the Y-Ga compound YGa4 [#74] was studied in DFT (r2SCAN), where its DOS(E_F) equals 0.34 per eV per atom.

Bi5Al3Br12 [R-3c] was studied in r²SCAN+rVV10 shifted to the HSE06 gap, where its long-wavelength refractive index equals 2.40, its ε_∞ equals 5.77, its index of refraction n for 589 nm light equals 2.84, its optical anisotropy Δn in the long-wavelength limit equals 0.253, its birefringence at 589 nm equals 0.473 and its direct absorption edge (α = 1 μm⁻¹) equals 2.24 eV.

Within DFT (r2SCAN), the rubidium calcium mercury fluoride Rb2CaHgF6 [#225] is found to have a Rb 4p orbital occupancy per atom of 6.0, a VBM-referenced center of mass of the occupied Rb 4p partial DOS of -8.29 eV, a Hg 5d orbital occupancy per atom of 9.9, a VBM-referenced center of mass of the occupied Hg 5d partial DOS of -3.49 eV, a F 2p orbital occupancy per atom of 5.8 and a VBM-referenced center of mass of the occupied F 2p partial DOS of -1.94 eV.

the Mg-In compound MgIn3 [#123] was studied in DFT (r2SCAN), where its bulk modulus equals 43 GPa.

Within DFT (r2SCAN), Ti2VFe5B2 [P4/mbm] is found to have an electric field gradient V_zz at Ti of -1.47 ×10²¹ V/m², an EFG asymmetry (Ti) of 0.32, a magnitude of the Ti quadrupole coupling constant of 8.76 MHz, a highest Ti NQR frequency of 1.86 MHz, an electric field gradient V_zz at V of -1.11 ×10²¹ V/m² and an EFG asymmetry (V) of 0.00.

the Pd-Pt-Ag compound Pd2Pt9Ag [#123] was studied in DFT (r2SCAN), where its net magnetic moment μ equals 0.1 μB/atom.

C7H5AlCl2O2 [#2] was studied in r²SCAN+rVV10, where its electric field gradient V_zz at Al equals 1.43 ×10²¹ V/m², its EFG asymmetry (Al) equals 0.43, its magnitude of the Al quadrupole coupling constant equals 5.06 MHz and its highest Al NQR frequency equals 1.47 MHz.

the scandium palladium antimonide ScPd4Sb [#12] was studied in DFT (r2SCAN), where its volume equals 17 Å³ per atom.

C16H14Cl2N4OZn [#2] was studied in r²SCAN+rVV10, where its E(VB) − E(VB−1) equals 0.22 eV.

the vanadium platinum arsenide V6PtAs [#200] was studied in DFT (r2SCAN), where its DOS at E_F with SOC equals 1.18 per eV per atom.

Ca3Mg7Ag2 [R-3m] was studied in DFT (r2SCAN), where its average atomic basin volume of calcium from Bader analysis equals 17.9 Å3, its average atomic basin volume of magnesium from Bader analysis equals 21.5 Å3 and its average atomic basin volume of silver from Bader analysis equals 51.8 Å3.

Within r²SCAN+rVV10 shifted to the HSE06 gap, Rb4GaCl5 [I4] is found to have a direct absorption edge (α = 1 μm⁻¹) of 4.82 eV, a computed absorption onset relative to the band gap of 0.02 eV, a direct absorption edge (α = 10 μm⁻¹) of 4.82 eV, an optical absorption coefficient for vertical transitions at a wavelength of 589 nm of 0.00 per μm and an ideal solar cell efficiency for a 0.5 μm thick absorber with direct absorption only of 0.0 %.

the tungsten cobalt boride W2Co21B6 [#225] was studied in DFT (r2SCAN), where its DOS at E_F with SOC equals 0.75 per eV per atom and its cohesive energy with SOC equals 5.29 eV atom⁻¹.

the barium tin nitride Ba3SnN [#194] was studied in r²SCAN+rVV10, where its imaginary part of the interband dielectric function at 0.5 eV equals 18, its imaginary part of the interband dielectric function at 0.75 eV equals 5.1, its imaginary part of the interband dielectric function at 1 eV equals 2.2, its imaginary part of the interband dielectric function at 1.25 eV equals 2.4, its imaginary part of the interband dielectric function at 1.5 eV equals 6.2 and its imaginary part of the interband dielectric function at 2 eV equals 8.7.

ScRu2Si2 [I4/mmm] was studied in DFT (r2SCAN), where its CIE L* equals 74, its CIE a* equals -1, its CIELAB b* (+ yellow, − blue) equals 7 and its CIELAB chroma C* equals 7.

the lanthanum indium germanide La4InGe3 [#25] was studied in DFT (r2SCAN), where its La 5d partial density of states at the Fermi level per eV per La atom equals 0.73, its La 4f partial density of states at the Fermi level per eV per La atom equals 0.081, its In 5s partial density of states at the Fermi level per eV per In atom equals 0.016, its In 5p partial density of states at the Fermi level per eV per In atom equals 0.27, its Ge 4s partial density of states at the Fermi level per eV per Ge atom equals 0.031 and its Ge 4p partial density of states at the Fermi level per eV per Ge atom equals 0.23.

Within DFT (r2SCAN), the Ta-Mo compound Ta3Mo5 [#10] is found to have an imaginary part of the interband dielectric function at 0.5 eV of 75, an imaginary part of the interband dielectric function at 0.75 eV of 45, an imaginary part of the interband dielectric function at 1 eV of 46, an imaginary part of the interband dielectric function at 1.25 eV of 38, an imaginary part of the interband dielectric function at 1.5 eV of 32 and an imaginary part of the interband dielectric function at 2 eV of 25.

Within DFT (r2SCAN), MgAg2Au [F-43m] is found to have a ΔH_f of -0.2 eV atom⁻¹.

Within r²SCAN+U+rVV10, the cesium chromium chloride Cs3Cr2Cl9 [#194] is found to have a volume of 28 Å³ per atom. Measurements on Cs3Cr2Cl9 (P63/mmc) find a volume of 28.91 Å³/atom (diffraction).

Within r²SCAN+U, LiMnV(PO4)3 [P-1] is found to have a distance between the nearest phosphorus and oxygen atoms of 1.48 Å, a distance between the nearest vanadium and oxygen atoms of 1.80 Å, a distance between the nearest lithium and oxygen atoms of 1.90 Å and a distance between the nearest manganese and oxygen atoms of 1.90 Å.

Within DFT (r2SCAN), Li2Sr4Al2Ta2ON8 [P21/c] is found to have a band-gap shift per unit pressure of 48.3 meV/GPa, a computed band gap volume deformation potential of -3.95 eV and a bulk modulus (K) of 81.9 GPa.

Within DFT (r2SCAN), the zirconium titanium gold nitride Zr2Ti4Au3N3 [#15] is found to have a Zr 4d partial density of states at the Fermi level per eV per Zr atom of 0.56, a Ti 3d partial density of states at the Fermi level per eV per Ti atom of 0.84, an Au 5d partial density of states at the Fermi level per eV per Au atom of 0.13 and a N 2p partial density of states at the Fermi level per eV per N atom of 0.081.

the zirconium nickel palladium arsenide Zr3NiPd3As4 [#6] was studied in DFT (r2SCAN), where its Zr 4d orbital occupancy per atom equals 3.1, its occupied Zr 4d band center relative to the Fermi level equals -2.92 eV, its Ni 3d orbital occupancy per atom equals 8.9, its occupied Ni 3d band center relative to the Fermi level equals -1.98 eV, its Pd 4d orbital occupancy per atom equals 9.2 and its occupied Pd 4d band center relative to the Fermi level equals -3.65 eV.

F2OTi [#20] was studied in r²SCAN+rVV10, where its computed bandgap energy equals 3.8 eV. In experiments on F2OTi (cubic, Pm-3m), the band gap is 2.97 eV (powder, UV-Vis diffuse reflectance).

NaH3Se2O6 [P21/c] was studied in DFT (r2SCAN), where its electron DOS mass m_de equals 4.3 m_e, its effective conduction band density of states (300 K) equals 2.2e+20 cm⁻³, its energy separation to the next conduction band equals 0.00 eV, its valence-band hole effective mass equals 5.8 m_e, its m_h* (DOS) equals 6.5 m_e and its effective density of states for holes at T = 300 K equals 4.1e+20 cm⁻³.

Within DFT (r2SCAN), the strontium protactinium oxide Sr6PaO8 [#225] is found to have a volume of 18 Å³ per atom.

the La-Pt-Al compound LaPtAl5 [#123] was studied in DFT (r2SCAN), where its mean imaginary part of the interband dielectric function from 800 to 2500 nm equals 22.

Within DFT (r2SCAN), the lanthanum manganese iron germanide La2Mn3FeGe4 [#115] is found to have a C11 of 153 GPa, a C12 of 49.4 GPa, a C13 of 50.9 GPa, a C33 of 128 GPa, a C44 of 66.1 GPa and a C66 of 53.6 GPa.

K3NdTb2Te6 [C2/m] was studied in r²SCAN+rVV10 shifted to the HSE06 gap (remark: 4f levels left out), where its computed absorption onset relative to the band gap equals 0.88 eV, its direct absorption edge (α = 10 μm⁻¹) equals 2.87 eV, its optical absorption coefficient for vertical transitions at a wavelength of 589 nm equals 0.00 per μm and its ideal solar cell efficiency for a 0.5 μm thick absorber with direct absorption only equals 5.0 %.

LaTiCo [P4/nmm] was studied in DFT (r2SCAN), where its C11 equals 124 GPa, its C12 equals 74.9 GPa, its C13 equals 65.8 GPa, its C33 equals 111 GPa, its C44 equals 22.2 GPa and its C66 equals 39.8 GPa.

Within DFT (r2SCAN), TaNbCr4 [F-43m] is found to have a DOS(E_F) of 0.89 per eV per atom.

Within r²SCAN+U, the rubidium lead cobalt oxide Rb2PbCoO4 [#82] is found to have an electric field gradient V_zz at Pb of 10.1 ×10²¹ V/m², an EFG asymmetry (Pb) of 0.00, an electric field gradient V_zz at Co of 6.10 ×10²¹ V/m², an EFG asymmetry (Co) of 0.00, a magnitude of the Co quadrupole coupling constant of 62.0 MHz and a highest Co NQR frequency of 13.3 MHz.